- Y₂PtIn (P4/mmm): DFT (PBEsol) volume 23.1 Å³ per atom
- CrPd₁₄Te (P4/mmm), neutral V_{Pd} center (site 1 of 5), 32-atom supercell, referenced to the pure elements: HSE06 hybrid DFT (remark: doubtful: it includes the strain energy of another functional's geometry) formation energy 1.47 eV
- TaAl (I41/amd), (100) surface, 9.8 Å film: DFT (PBEsol) work function 4.56 eV
- ScAgO₂ (P6₃/mmc): HSE06 hybrid DFT theoretical band gap 3.58 eV [experiment: ScAgO2 (R-3m): optical gap = 3.8 eV (powder, diffuse reflectance)]